[r2SCAN meta-GGA] orthorhombic NbKO3 in #38: formation energy = -2.83 eV per atom; vs expt.: formation enthalpy -1336 kJ/mol (orthorhombic perovskite, powder, 298 K, oxide melt solution calorimetry with thermochemical cycle)
[DFT (PBEsol)] tetragonal Cu4Rh in #87: formation energy = 0.04 eV per atom
[HSE06 hybrid DFT] V3Al in Pm-3n (remark: doubtful: it includes the strain energy of another functional's geometry): formation energy = -0.18 eV per atom
[optB88-vdW] trigonal PbPt4Y2Ge in #164, (1+1) SL (remark: doubtful: it includes the strain energy of another functional's geometry): formation energy = -0.87 eV per atom
[DFT (PBEsol)] Zr2SiGe in Pmc21, 1 + 1 superlattice: formation energy = -0.96 eV per atom
[DFT-LDA] tetragonal Cu3CoCd2Mg2 in #99, (1+1) SL: formation energy = 0.06 eV per atom
[rVV10] TaPtSe3Te in P3m1: formation energy = -0.39 eV per atom
[r2SCAN+SOC] VMoGe4 in Cmmm, 1 + 1 superlattice: formation energy = -0.09 eV per atom
[DFT (PBEsol)] LaYRh2In4 in Amm2, 1 + 1 superlattice: formation energy = -0.67 eV per atom
[MS2] orthorhombic Pt3Rb2S4 in #69 (remark: doubtful: it includes the strain energy of another functional's geometry): formation energy = -0.69 eV per atom
[SCAN] Ca2ZnCdP2 in Cm, 1 + 1 superlattice: formation energy = -0.85 eV per atom
[PET-OMat-S (machine-learned potential)] rhombohedral AgNi2RhMg4 in #166: formation energy = -0.24 eV per atom
[OFR2] cubic ordered Pd3Al0.5In0.5 in #225, (1+1) SL: formation energy = -0.50 eV per atom
[HSE06 hybrid DFT] NaPoSe2 in I41/amd (remark: doubtful: it includes the strain energy of another functional's geometry): formation energy = -0.57 eV per atom
[r2SCAN meta-GGA] tetragonal RuPdBaGe2 in #119: formation energy = -0.64 eV per atom
[PET-MAD-S 1.6 (machine-learned potential)] cubic BiZnSrNa in #216: formation energy = -0.47 eV per atom
[r2SCAN meta-GGA] monoclinic Cu2C2N2SeS in #6, (1+1) SL: formation energy = 0.16 eV per atom
[PET-OMat-S (machine-learned potential)] rhombohedral InSmTe2 in #166: formation energy = -1.01 eV per atom
[r2SCAN meta-GGA] orthorhombic PbCuNi2 in #59: formation energy = 0.16 eV per atom
[OFR2] tetragonal Cs2Cd2SbBi in #99 (remark: doubtful: it includes the strain energy of another functional's geometry): formation energy = -0.43 eV per atom
[MS0] LiYbAg2Sb2 in P-3m1 (remark: doubtful: it includes the strain energy of another functional's geometry): formation energy = -0.54 eV per atom
[DFT-LDA] orthorhombic Cu5Mn in #38 (remark: not the ground state; doubtful: it includes the strain energy of another functional's geometry): formation energy = 0.19 eV per atom
[HSE06 hybrid DFT] trigonal AlNi2Si2 in #164 (remark: doubtful: it includes the strain energy of another functional's geometry): formation energy = -0.47 eV per atom
[r2SCAN-L] LaYC4 in P4/mmm, 1 + 1 superlattice: formation energy = -0.39 eV per atom